Formula, Symmetry, experimental value, Theory, Bulk elastic modulus [GPa]
orthorhombic ScZr₄Zn, "Cmmm, #65", -, DFT (PBEsol), 87
monoclinic Cs₂PuBr₅Cl, "Cm, #8", -, PET-OMat-S (machine-learned potential), 7
monoclinic InGaAl₄P₂Sb₄, "Cm, #8", -, PET-OMat-S (machine-learned potential), 54
orthorhombic Mn₃Ga₂Al, "Cmmm, #65", -, PET-OMat-S (machine-learned potential), 114
La3As2Se, Immm, -, DFT (PBEsol), 74
trigonal Sn₄GeS₄Se₆, "P3m1, #156", -, rVV10, 36
triclinic ZnScGaS₃Te, "P1, #1", -, DFT (PBEsol), 25
rhombohedral Ba₂AuO₂F, "R3̄m, #166", -, PET-OMAD-S (machine-learned potential), 46
tetragonal Mg₂Ge, "P4/nmm, #129", "Mg2Ge (Fm-3m): bulk modulus 54.6 GPa (single crystal, from measured single-crystal elastic constants)", PET-OMAD-S (machine-learned potential), 49
tetragonal SmIr₂Sn₂, "I4/mmm, #139", -, DFT (r2SCAN), 110
orthorhombic Ti₄W₃Al, "Pmmm, #47", -, DFT (PBEsol), 178
RuRh3Au4, C222, -, DFT (PBEsol), 233
tetragonal K₄Li₄SeSTe₂, "I4mm, #107", -, PET-OMAD-S (machine-learned potential), 22
tetragonal Ta₂Ni₄Al₅Ge, "I4/mmm, #139", -, SevenNet-0 (machine-learned potential), 193
orthorhombic VAl, "Cmmm, #65", -, DFT (PBEsol), 154
CaGeF4, Amm2, -, DFT (PBEsol), 63
orthorhombic ZrTiSi, "Ima2, #46", -, DFT (PBEsol), 138
rhombohedral Nb₃Mo₄, "R3̄m, #166", -, DFT (PBEsol), 238
tetragonal La₂YGa, "P4/mmm, #123", -, PET-OMAD-S (machine-learned potential), 47
tetragonal BaSr₃Ni₄Si₄, "I4mm, #107", -, MACE-MPA-0 (machine-learned potential), 38
Sr2AgP, R-3m, -, DFT (PBEsol), 29
rhombohedral RbK₂Ag₃Sb₂, "R3̄m, #166", -, DFT (PBEsol), 22
rhombohedral Sr₂NiCu, "R3m, #160", -, DFT (PBEsol), 27
tetragonal MgLaAl₂, "P4/mmm, #123", -, hybrid DFT (HSE06), 56
TaRh2Zn, P4/mmm, -, PET-MAD-S 1.6 (machine-learned potential), 194
trigonal Mg₂SrS₃, "P3̄m1, #164", -, DFT (r2SCAN), 69
tetragonal LaTaNbIr₂, "I4̄m2, #119", -, DFT (PBEsol), 165
tetragonal RuPt, "P4/mmm, #123", -, DFT (PBEsol), 320
hexagonal NbRuB, "P6̄2m, #189", -, MACE-MPA-0 (machine-learned potential), 279
rhombohedral Ti₂ZnN, "R3̄m, #166", -, DFT (PBEsol), 150
orthorhombic Zn₂ZrO₄, "Imma, #74", -, PET-MAD-S 1.6 (machine-learned potential), 156
tetragonal BaScNi₂Si₂, "P4mm, #99", -, hybrid DFT (HSE06), 42